Computed values

| crystal | space group | case | method | remark | result | lab value |
|---|---|---|---|---|---|---|
| CdBe₃S₃Se | Pmm2, no. 25 | - | r2SCAN | - | density ρ 3.735 g/cc; mean NN distance 2.198 Å; lattice parameter along the a axis 3.618 Å; b-axis length 3.618 Å; unit-cell parameter c 10.69 Å; average nearest-neighbor distance at the 4-coordinate Be site 2.174 Å | - |
| Cd₅HgSe₄Te₂ | P3m1, no. 156 | +4.5% uniaxial strain along [11-20] | LDA | - | volume 30 Å3/atom | - |
| ZnIn2S2Se2 | P1 | at 4 GPa | PET-OMat-S+D3(BJ) (machine-learned potential) | without LO-TO splitting | highest Γ-point phonon frequency 330 1/cm | - |
| hexagonal diamond Si | P6₃/mmc, no. 194 | +3% shear strain between [1-100] and [0001] | modified Tersoff (force field) | without LO-TO splitting | highest Γ-point phonon frequency 623 1/cm | unstrained Si (4-layer polytype, P63/mmc): highest zone-centre phonon 516 cm⁻¹ (powder, Raman at room temperature) |
| Cu2IrAg | Pmmm | on the lattice of Ru2IrAg | r2SCAN | - | mean NN distance 2.590 Å; average nearest-neighbor distance at the 12-coordinate Cu site 2.746 Å | - |
| Zn5InGe | P4/mmm | on the lattice of Au5InGe | mBEEF | doubtful | density of states N(E) averaged over approximately EF ± 0.2 eV 0.256 states/eV per atom | - |
| CsSbTe₂ | R3̄m, no. 166 | - | PBEsol | doubtful | average ε∞ 13.05; direction-averaged n(0) 3.613 | - |
| Nb₂N | P6₃/mmc, no. 194 | - | TM | - | formation energy from the elements -0.7 eV atom⁻¹ | Nb2N (phase not stated): formation enthalpy -253.1 kJ/mol (298.15 K) |
| PbHfO₃ | R3m, no. 160 | - | r2SCAN+rVV10 | - | volume 14 Å3/atom | PbHfO3 (Pbam): volume 14.12 Å³/atom (diffraction) |
| I | P2/c, no. 13 | -1% biaxial strain in the (001) plane | LDA | - | lowest q = 0 optical phonon frequency ν_opt (minus sign if imaginary) 35.51 1/cm | - |
| KIrS₂ | P3̄m1, no. 164 | - | mBEEF | - | formation energy from the elements -0.7 eV atom⁻¹ | - |
| PO₂ | C2, no. 5 | - | DSH | - | calculated minimum direct band gap 6.710 eV | - |